2H-WS2 in P63/mmc / rev-vdW-DF2 / Hill shear modulus 43.65 GPa / Young's modulus E in the Hill approximation 105.3 GPa / elastic constant C11 244.0 GPa / elastic constant C12 53.74 GPa / elastic constant C13 10.79 GPa [lab value: WS2 (P63/mmc): Young's modulus 302.4 GPa (monolayer)]
CuGaAsCl in #160 / PBE+D3(BJ) / crystal density 5.686 g/cc / mean nearest-neighbor separation 2.527 Å / a-axis length 3.097 Å / length of lattice vector c 25.69 Å / ⟨d⟩ from the Ga site to its 6 NNs 2.519 Å
hexagonal close-packed Ni / MEAM (force field) / mean atomic volume 10.9 Å3/atom [lab value: Ni (Fm-3m): volume 10.94 Å³/atom (diffraction)]
Hf2Ti3NbN6 in #12, -2% biaxial strain in the (001) plane / r2SCAN / mean atomic volume 10.2 Å3/atom
LuRu3C in #221, +1.2% biaxial strain in the (110) plane / r2SCAN / mean atomic volume 14.1 Å3/atom
Ni6MnO8 in #166 / PBE / highest spin moment of any atom 1.320 μB
ZrRuBi in #189, at 2 GPa / PBE / electronic density of states near the Fermi level (within about 0.2 eV) 0.652 states/eV per atom
K2SbNbO6 in #25 / HSE06@PBE / calculated smallest direct gap 3.166 eV
TaWMo2Se8 in #25, +3.38% shear strain between [100] and [001] / PBE+D3(BJ) / E_strain 5.036 meV per atom / tangential stress 2.346 GPa
Fe2O3 in R-3c / optB86b-vdW / electronic density of states near the Fermi level (within about 0.2 eV) 0.781 states/eV per atom / spin polarization around the Fermi energy -99.77 % / highest spin moment of any atom 0.930 μB [lab value: Fe2O3 (α, R-3c): ordered moment 4.9 μB (for Fe)]
BiAlO3 in Pmm2, at 12 GPa / PBE (remark: doubtful) / length of lattice vector c 5.176 Å
AuNbCGe in #160 / RPBE (remark: doubtful: it includes the strain energy of another functional's geometry) / formation energy per atom 0.22 eV atom⁻¹
ZrNF in #216, -0.5% uniaxial strain along [001] / PBEsol / mean atomic volume 11.4 Å3/atom
YSc2In2N5 in Imm2, +2% biaxial strain in the (001) plane / r2SCAN / electron effective mass 0.33 m₀
zinc-blende AlP in F-43m, +2.25% shear strain between [110] and [001] / PBE0 / calculated smallest direct gap 4.971 eV [lab value: unstrained AlP (F-43m): smallest direct gap 3.62 eV]
ordered K0.5Na0.5AlTe2 in #97, -3% uniaxial strain along [001] / PET-OMAD-S (machine-learned potential) / mean atomic volume 29.0 Å3/atom